Calculated properties

When AuInCl4 in I-4 is calculated with r2SCAN+rVV10, the theoretical smallest direct gap including spin–orbit coupling (SOC) is 1.70 eV.

When Tl4Mg3Cl10 in I4/mmm is calculated with r2SCAN+rVV10, the theoretical smallest direct gap including spin–orbit coupling (SOC) is 4.18 eV.

We ran r2SCAN+rVV10 on Cs2PbI2Br2 in I4/mmm and found that its theoretical smallest direct gap including spin–orbit coupling (SOC) is 1.52 eV.

We ran DFT-r2SCAN on NaTlSO4 in P31c and found that its theoretical smallest direct gap including spin–orbit coupling (SOC) is 4.48 eV.

We ran r2SCAN+rVV10 on CsHgBr3 in C2/c and found that its theoretical smallest direct gap including spin–orbit coupling (SOC) is 1.61 eV. In experiments on CsHgBr3 (trigonal noncentrosymmetric, P32), the band gap is 3.0 eV (powder, UV-vis diffuse reflectance).

When PtC4O2N2H10Cl2 in P-1 is calculated with r2SCAN+rVV10, the theoretical smallest direct gap including spin–orbit coupling (SOC) is 2.86 eV.

When SrCdAsI in R-3m is calculated with r2SCAN+rVV10, the theoretical smallest direct gap including spin–orbit coupling (SOC) is 0.98 eV.

When Hg3ZrSe2F6 in P-3m1 is calculated with DFT-r2SCAN, the theoretical smallest direct gap including spin–orbit coupling (SOC) is 4.13 eV.

When ScSbO4 in I41md is calculated with DFT-r2SCAN, the theoretical smallest direct gap including spin–orbit coupling (SOC) is 2.00 eV.

We ran r2SCAN+rVV10 on AgBi2SbS6 in R3 and found that its theoretical smallest direct gap including spin–orbit coupling (SOC) is 0.92 eV.

We ran r2SCAN+rVV10 on SbPoCl in P3m1 and found that its theoretical smallest direct gap including spin–orbit coupling (SOC) is 0.13 eV.

We ran r2SCAN+rVV10 on CsRbAu2ZrTe4 in P2 and found that its theoretical smallest direct gap including spin–orbit coupling (SOC) is 1.58 eV.

We ran r2SCAN+rVV10 on RbSb2Se4 in P-1 and found that its theoretical smallest direct gap including spin–orbit coupling (SOC) is 1.56 eV.

We ran DFT-r2SCAN on CoAuS2 in P2/c and found that its theoretical smallest direct gap including spin–orbit coupling (SOC) is 0.12 eV.

We ran DFT-r2SCAN on skutterudite ThOs4P12 and found that its theoretical smallest direct gap including spin–orbit coupling (SOC) is 0.65 eV.

We ran DFT-r2SCAN on Li4PtHfO6 in C2 and found that its theoretical smallest direct gap including spin–orbit coupling (SOC) is 2.79 eV.

When Ra2Ca2Bi2O in I4/mmm is calculated with r2SCAN+rVV10, the theoretical smallest direct gap including spin–orbit coupling (SOC) is 0.12 eV.

When CsCeCuI6 in C2 is calculated with r2SCAN+rVV10, the theoretical smallest direct gap including spin–orbit coupling (SOC) is 0.45 eV.

We ran r2SCAN+rVV10 on La2MgN2I2 in I4/mmm and found that its theoretical smallest direct gap including spin–orbit coupling (SOC) is 1.32 eV.

We ran r2SCAN+rVV10 on Cs5NpS6 in C2/m and found that its theoretical smallest direct gap including spin–orbit coupling (SOC) is 0.49 eV.

When lead monoxide in P212121 is calculated with DFT-r2SCAN, the theoretical smallest direct gap including spin–orbit coupling (SOC) is 2.29 eV. Experimentally, PbO (P4/nmm) has a smallest direct gap of 2.84 eV (300 K, optical absorption).

We ran r2SCAN+rVV10 on Rb7TeCl5 in Cmcm and found that its theoretical smallest direct gap including spin–orbit coupling (SOC) is 1.77 eV.

We ran r2SCAN+rVV10 on AgCuHgI4 in P222 and found that its theoretical smallest direct gap including spin–orbit coupling (SOC) is 0.74 eV.

When Sr2BiGaO5 in Cmc21 is calculated with DFT-r2SCAN, the theoretical smallest direct gap including spin–orbit coupling (SOC) is 2.36 eV.

We ran DFT-r2SCAN on Ag14Sn2Se9 in P-1 and found that its theoretical smallest direct gap including spin–orbit coupling (SOC) is 0.71 eV.

When TlAgMgCl6 in P-31c is calculated with r2SCAN+rVV10, the theoretical smallest direct gap including spin–orbit coupling (SOC) is 1.42 eV.

When GST124 in Pbam is calculated with r2SCAN+rVV10, the theoretical smallest direct gap including spin–orbit coupling (SOC) is 0.32 eV.

When RbLiAc2O4 in Cmcm is calculated with DFT-r2SCAN, the theoretical smallest direct gap including spin–orbit coupling (SOC) is 3.57 eV.

When BaPaPN4 in P21/m is calculated with DFT-r2SCAN, the theoretical smallest direct gap including spin–orbit coupling (SOC) is 2.11 eV.

When Tl2CaInCl5 in Cmc21 is calculated with r2SCAN+rVV10, the theoretical smallest direct gap including spin–orbit coupling (SOC) is 2.81 eV.

We ran DFT-r2SCAN on Na3Tl3PdO8 in R-3m and found that its theoretical smallest direct gap including spin–orbit coupling (SOC) is 1.38 eV.

When Na5Hf2F13 in C2/m is calculated with DFT-r2SCAN, the theoretical smallest direct gap including spin–orbit coupling (SOC) is 7.60 eV.